Computed values

1. Co [Fm-3m]: r2SCAN elastic tensor component C12 170.7 GPa, elastic tensor component C44 159.8 GPa, largest on-site spin moment 1.909 Bohr magnetons, ν (Hill average) 0.285, polycrystalline P-wave velocity 6.190 km/s, polycrystalline transverse sound velocity 3.395 km/s; vs measured: C12 = 160 GPa (298 K), C44 = 92 GPa (298 K), Poisson's ratio = 0.337 (β (fcc), 298 K); Co (P63/mmc): longitudinal speed of sound = 5.73 km/s (polycrystal), transverse speed of sound = 3.1 km/s (293 K); Co (cubic close-packed (fcc), nanocrystalline, Fm-3m): ordered moment = 1.8 μB (film, 21.6 nm, for Co, 300 K, SQUID magnetometry)
2. nickel (Ni) [No. 225]: PBEsol elastic tensor component C12 185.2 GPa, elastic tensor component C44 151.8 GPa, largest on-site spin moment 0.659 Bohr magnetons, ν (Hill average) 0.294, polycrystalline P-wave velocity 6.349 km/s, polycrystalline transverse sound velocity 3.430 km/s; vs measured: C12 = 150 GPa (fcc, single crystal), C44 = 123.5 GPa (fcc, single crystal, 300 K, adiabatic), ordered moment = 0.62 μB (for Ni, neutron scattering), Poisson's ratio = 0.312 (293 K, unmagnetised, soft), longitudinal speed of sound = 5630 m/s (from measured elastic properties), transverse speed of sound = 3078 m/s (293 K, unmagnetized, hard)
3. Al3Mn [No. 221]: PBEsol elastic tensor component C12 80.50 GPa, elastic tensor component C44 81.25 GPa, largest on-site spin moment 2.039 Bohr magnetons, ν (Hill average) 0.253, polycrystalline P-wave velocity 7.185 km/s, polycrystalline transverse sound velocity 4.134 km/s